Within r²SCAN, rock-salt tin antimonide is found to have a transverse speed of sound in a polycrystal of 2.097 km/s and an elastic Debye temperature of 226.5 K. As measured, SnSb (rhombohedral, incommensurately modulated superlattice, R-3m) has a Debye temperature of 208 K (calorimetric, specific heat).

Within r²SCAN, Ni2AgCu6Sn3 (space group Imm2) (at 5 GPa) is found to have a volume of 13.7 Å³/atom.

Within MS-PBEl, ZnSnSSe (space group P63mc) (+1% biaxial strain in the (0001) plane) is found to have a hole mass (harmonic mean over directions) of 0.632 m_e.

MgCdZn2O4 (space group R3m) was studied in MACE-MPA-0 (machine-learned potential), where its bulk modulus equals 107 GPa.

Within PBEsol, NiCu4Ag4 (space group I4/mmm) is found to have a lowest optical phonon at the zone centre (negative if imaginary) of 89.12 cm⁻¹.

Within HSE06, SrSbS4 (space group P-1) is found to have a theoretical smallest direct gap of 1.592 eV.

Within HSE06, ZrNbSi2Bi2 (space group P4mm) (+1.2% uniaxial strain along [001]) is found to have a theoretical band gap of 0.00 eV.

Within r²SCAN, FeCo15Ni4 (space group P4/mmm) (at p = 5 GPa) is found to have a density of states within about 0.4 eV of the Fermi level of 0.864 states/eV per atom, a spin polarisation near the Fermi level of -68.87 % and a largest spin moment on one atom of 2.804 μB.